| Compound | Symmetry | System | Method | Result | experimental value |
|---|---|---|---|---|---|
| tetragonal PbAu₈In₇Se₁₆ | P4̄ | - | DFT-r2SCAN | calculated density 6.83 g/cm³; energy above the convex hull of competing phases 27 meV atom⁻¹; cohesive energy of the solid 3.17 eV/atom | - |
| CsGaSe2-mC64 | C2/c | - | DFT-r2SCAN | calculated density 4.62 g/cm³; energy above the convex hull of competing phases -54 meV atom⁻¹; cohesive energy of the solid 3.32 eV/atom | - |
| cubic thallium(I) orthovanadate (Tl₃VO₄) | I4̄3m | - | DFT-HSE06 | computed energy gap 3.2 eV | - |
| LiRhAl2 | R-3m | - | DFT-r2SCAN | bulk modulus B 115 GPa | - |
| triclinic Mg₄HfSn₄GeF₃₀ | P1 | - | DFT-r2SCAN | EST (hole) 1.77 eV; self-trapped hole level depth 3.30 eV | - |
| trigonal CdZn₄Te₅ | P3m1 | - | HSE06 with spin-orbit coupling where it matters, at 300 K | m*_DOS,h (HSE06) 0.44 m_e | - |
| rhombohedral Sc₂ZrRe₅(0001) surface | R3̄m | - | DFT-r2SCAN | surface energy per unit area 2.7 J m-2 | - |
| trigonal CuScS₂ | P3m1 | - | DFT-HSE06 | computed smallest direct band-gap energy Eg,dir 2.67 eV | smallest direct gap = 2.3 eV (optical absorption) |
| bcc tantalum | - | - | DFT-r2SCAN | cell volume per atom 18 A^3/atom | volume = 18.06 Å³/atom (diffraction) |
| monoclinic RbAgSiTe₃ | C2/m | - | r2SCAN+rVV10 | calculated density 4.65 g/cm³; cohesive energy of the solid 3.14 eV/atom | - |
| SnO2 | Pbcn | (110) surface | DFT-r2SCAN | E_vac − E_VBM 7.3 eV | SnO2 (P42/mnm): ionisation energy = 8.6 eV |
| tetragonal K₂MnAs₂O₇ | P4̄2₁m | - | r2SCAN+U | computed energy gap 2.8 eV | - |
| monoclinic Ba₆Ir₅Te₁₆(001) surface | C2/m | - | DFT-r2SCAN | surface energy per unit area 0.1 J m-2 | - |
| orthorhombic Ba₅NiCu₄(010) surface | Cmcm | NSP calculation | DFT-r2SCAN | workfunction 2.3 eV | - |
| trigonal ZnHfN₂ | P3m1 | - | r2SCAN for the defects, against the other code's G0W0 band edges | Fermi-level limit for hole doping measured upward from the one-shot GW valence band top 1.39 eV; E_CBM(G0W0) − EF at the n-type doping limit 0.91 eV | - |
| Sc3V11C12 | P-1 | - | DFT-r2SCAN | magnetic moment 0.0 μB per atom | - |
| tetragonal Cs₂Rh₂Cu₄As₅ | I4/mmm | - | DFT-r2SCAN | magnetic moment 0.0 μB per atom | - |
| Na3CuNb2Sb2O12 | P-1 | - | DFT-r2SCAN | calculated density 4.72 g/cm³; energy above the convex hull of competing phases 30 meV atom⁻¹; cohesive energy of the solid 5.06 eV/atom | - |
| zinc-blende beryllium selenide | F4̄3m | - | r2SCAN+rVV10 | formation enthalpy -0.9 eV/atom | - |
| CsRbHg | R3m | - | DFT-r2SCAN | formation enthalpy -0.1 eV/atom | - |
| Ba2Sr2Ta3NbO14 | Cm | - | DFT-r2SCAN | calculated density 6.85 g/cm³; energy above the convex hull of competing phases 0 meV atom⁻¹; cohesive energy of the solid 6.83 eV/atom | - |
| GeSi3O7 | P32 | - | DFT-HSE06 | cell volume per atom 13 A^3/atom | - |
| tetragonal Sc₈Ti₃₁RuN₄₀ | P4/m | V_{N}×, N-rich chemical potentials | DFT-r2SCAN | formation energy E_f 0.7 eV | - |
| Pb8RhTi15O39F | Cm | - | r2SCANh | formation enthalpy -2.7 eV/atom | - |